Computed values

We ran r2SCAN on In3C2 (Pmma) and found that its mean atomic volume is 20.6 Å3/atom. We ran r2SCAN on TaSi (P213, No. 198) and found that its mean atomic volume is 15.8 Å3/atom. We ran r²SCAN+rVV10 on La2AlSe5 (Cm) and found that its mean atomic volume is 27.1 Å3/atom. When In6O10 (P21/c, No. 14) is calculated with r2SCAN, the mean atomic volume is 12.8 Å3/atom. We ran r²SCAN+rVV10 on CoY2Se2F4 (R3m, No. 160) and found that its mean atomic volume is 15.9 Å3/atom. We ran r2SCAN on LiMnOs3 (P-3m1) and found that its mean atomic volume is 14.6 Å3/atom. We ran r²SCAN+rVV10 on In5ScS4 (P2/m, No. 10) and found that its mean atomic volume is 25.6 Å3/atom. When LiTa12O12 (P4/mmm) is calculated with r2SCAN, the mean atomic volume is 12.1 Å3/atom. When ZnPdCa (Pnma, No. 62) is calculated with r2SCAN, the mean atomic volume is 19.9 Å3/atom. We ran r2SCAN on Ga3IrTh5P3 (P3m1, No. 156) and found that its mean atomic volume is 23.9 Å3/atom. When ZnYbCl5 (P-1, No. 2) is calculated with r2SCAN, the mean atomic volume is 31.6 Å3/atom. When LuEr2C2 (P3m1, No. 156) is calculated with r2SCAN, the mean atomic volume is 19.7 Å3/atom. We ran r2SCAN on Zr2HfN4 (Pnma, No. 62) and found that its mean atomic volume is 12.3 Å3/atom. We ran r²SCAN+U on ThCu2O4 (I41/a, No. 88) and found that its mean atomic volume is 11.9 Å3/atom. When NbGe3 (P-1) is calculated with r2SCAN, the mean atomic volume is 18.2 Å3/atom. When Pd5Co3 (P4/mmm, No. 123) is calculated with r2SCAN, the mean atomic volume is 13.6 Å3/atom. When AlMnN2 (I-42d, No. 122) is calculated with r2SCAN, the mean atomic volume is 10.9 Å3/atom. We ran r2SCAN on Nb4O5 (Cmmm, No. 65) and found that its mean atomic volume is 12.3 Å3/atom. Experimentally, Nb4O5 (P42/nmc) has a volume of 11.83 Å³/atom (diffraction). When KTiC2N4 (P-3m1, No. 164) is calculated with r2SCAN, the mean atomic volume is 13.0 Å3/atom. When La4NiTi2N7 (P42/mmc) is calculated with r2SCAN, the mean atomic volume is 15.2 Å3/atom. When GaZn2MgN3 (R3m, No. 160) is calculated with r2SCAN, the mean atomic volume is 11.7 Å3/atom. When BN (P63/mmc, No. 194) is calculated with r2SCAN, the mean atomic volume is 9.3 Å3/atom. As measured, it has a volume of 9.04 Å³/atom (diffraction). When NiInC (P-1) is calculated with r2SCAN, the mean atomic volume is 15.0 Å3/atom. When Sr2MoOS3 (P1) is calculated with r2SCAN, the mean atomic volume is 22.4 Å3/atom.